{"formula": "Lu2S2Te", "sg": "Immm", "xc": "DFT-r2SCAN", "mean atomic volume [Å³ per atom]": 28.2}
{"formula": "BiSbSe3", "sg": "Pmn21", "xc": "r2SCAN+rVV10", "mean atomic volume [Å³ per atom]": 28.2}
{"formula": "In2S3", "sg": "R-3c", "xc": "PET-OMAD-S (machine-learned potential)", "mean atomic volume [Å³ per atom]": 22.0, "lab value": "volume 21.83 Å³/atom (diffraction)"}
{"formula": "ordered InSbTe1.5S0.5Se", "sg": "Pm", "xc": "PET-OMat-S+D3(BJ) (machine-learned potential)", "mean atomic volume [Å³ per atom]": 30.0}
{"formula": "HfIr", "sg": "Cmmm", "xc": "DFT-r2SCAN", "mean atomic volume [Å³ per atom]": 17.3}
{"formula": "yttrium sesquisulfide (Y2S3)", "sg": "C2/c", "xc": "DFT (LDA)", "mean atomic volume [Å³ per atom]": 24.0, "lab value": "Y2S3 (P21/m): volume 23.57 Å³/atom (293 K, diffraction)"}
{"formula": "FrCsRhF5", "sg": "Pmmm", "xc": "HSEsol", "mean atomic volume [Å³ per atom]": 21.9}
{"formula": "Be4Te3O", "sg": "P-43m", "xc": "AM05", "mean atomic volume [Å³ per atom]": 17.4}
{"formula": "Sr2OS", "sg": "R-3m", "xc": "optB88-vdW", "mean atomic volume [Å³ per atom]": 22.0}
{"formula": "ordered Ba0.5Ca0.5S", "sg": "R-3m", "xc": "DFT-HSE06", "mean atomic volume [Å³ per atom]": 27.8}
{"formula": "Rh4Sn3Pb5", "sg": "P-43m", "case": "+2.4% strain applied along the [110] axis", "xc": "DFT-HSE06", "mean atomic volume [Å³ per atom]": 22.9}
{"formula": "RbZnAs", "sg": "P4/nmm", "xc": "DFT-r2SCAN", "mean atomic volume [Å³ per atom]": 26.3}
{"formula": "Mg2CdSe2Te", "sg": "Cmc21", "case": "-3% strain applied along the [100] axis", "xc": "DFT-r2SCAN", "mean atomic volume [Å³ per atom]": 28.9}
{"formula": "Sc3As2S", "sg": "Immm", "case": "at 5 GPa", "xc": "MS-B86bl", "mean atomic volume [Å³ per atom]": 18.9}
{"formula": "Au2Cu", "sg": "I4/mmm", "xc": "DFT (LDA)", "mean atomic volume [Å³ per atom]": 15.0}
{"formula": "Mg2Pt4Pd2B", "sg": "I4/mmm", "xc": "PET-OMAD-S (machine-learned potential)", "mean atomic volume [Å³ per atom]": 14.4}